GaScO3 [R3, #146] by DFT-PBEsol -> average volume per atom 11.0 Å³ per atom
RbPbI2Br [Pmmm, #47], at 3 GPa by PET-OMAD-S+D3(BJ) (machine-learned potential) -> average volume per atom 35.4 Å³ per atom
rock-salt zinc telluride [Fm-3m, #225] by PET-OMat-S (machine-learned potential) -> average volume per atom 24.2 Å³ per atom; vs measured: ZnTe (F-43m): volume = 28.22 Å³/atom (diffraction)
calcite CaCO3 [R-3c] by PET-MAD-S 1.6 (machine-learned potential) -> average volume per atom 12.3 Å³ per atom; vs measured: volume = 12.25 Å³/atom (diffraction)